Simulation summary

Formula  Symmetry  System  Functional  Remark  Result  experiment
altaite (lead telluride)  -  uniaxial [111] strain of +3.6%  r2SCAN  without LO-TO splitting  top optical phonon 21 cm-1  unstrained PbTe (Fm-3m): highest zone-centre phonon 31.69 cm⁻¹ (300 K, zone-centre TO phonon)
Ti4PdAg  Cmmm  -  SevenNet-0 (machine-learned potential)  -  volume 16.9 Å³/atom  -
HfW2N2  Immm  -  MS-B86bl  -  density of states within about 0.2 eV of the Fermi level 0.370 states/eV per atom  -
LaY2NO2  P-3m1  -  BEEF-vdW  -  energy of formation -2.57 eV/atom  -